Simulation summary

## GeHfO2S [P4/mmm]
AM05 results
average electron effective mass: 0.17 m_e

## spinel Co2AlO4
AM05 results
magnetic moment per atom: 1.00 Bohr magnetons per atom

## PdNiSi2 [P21, No. 4], -0.75% strain applied along the [001] axis
DFT-LDA results
near-Fermi-level density of states (DOS, window half-width ≈ 0.2 eV): 0.313 states/eV per atom

## Sr3CoGe5O14 [P321, No. 150]
r2SCAN meta-GGA results
maximum atom-resolved spin moment: 2.700 μB

## HfNb2V3N6 [P3m1]
DFT (PBE) results
near-Fermi-level density of states (DOS, window half-width ≈ 0.4 eV): 0.392 states/eV per atom

## strontium titanium trioxide [R3m, No. 160], +2.25% equibiaxial strain in (11-20), other strain components zero
DFT-LDA results
mean in-plane stress σ∥ (positive = tensile): 8.138 GPa

## La2CH2 [I-4m2, No. 119], at 8 GPa
SevenNet-l3i5+D3(BJ) (machine-learned potential) results
volume per atom: 20.3 A^3/atom

## titanium disulphide [P-3m1, No. 164], +0.75% strain applied along the [11-20] axis
DFT-LDA results
theoretical band gap: 0.00 eV
observed: unstrained TiS2 (C6 (CdI2 type), P-3m1): optical gap = 0.7 eV (298 K, near-stoichiometric, slightly Ti-rich)

## MgZn3O4 [P3m1, No. 156], (0001) plane strained biaxially by +0.8%
GW (G0W0@PBEsol) results
theoretical band gap: 2.53 eV
observed: MgZn3O4 (alloy, P63mc): band gap = 3.83 eV (film, optical absorption)

## SiSn [R3m, No. 160]
DFT-LDA results
near-Fermi-level density of states (DOS, window half-width ≈ 0.4 eV): 0.147 states/eV per atom

## NiAs-type molybdenum mononitride, (11-20) plane strained biaxially by -1.5%
CHGNet 0.3.0 (machine-learned potential) results
energy relative to the unstrained structure: 5.733 meV per atom
mean in-plane stress σ∥ (positive = tensile): -5.643 GPa

## GaAl2N3 [P3m1, No. 156]
MACE-MPA-0 (machine-learned potential) results
volume per atom: 11.0 A^3/atom

## chalcopyrite cadmium silicon diarsenide
DFT (PBEsol) results
volume per atom: 23.8 A^3/atom

## alpha-quartz-type gallium(III) arsenate [P3121, No. 152]
PBE+D3(BJ) results
remark: doubtful: it includes the strain energy of another functional's geometry
E_form: -1.40 eV atom⁻¹
observed: formation enthalpy = -240.6 kcal/mol (298 K)

## Os4GeSi3 [R3, No. 146]
optB86b-vdW results
remark: doubtful: it includes the strain energy of another functional's geometry
E_form: -0.18 eV atom⁻¹

## Sn3C5 [P-43m, No. 215]
DFT (PBE) results
remark: without LO-TO splitting
top zone-centre optical mode: 654 1/cm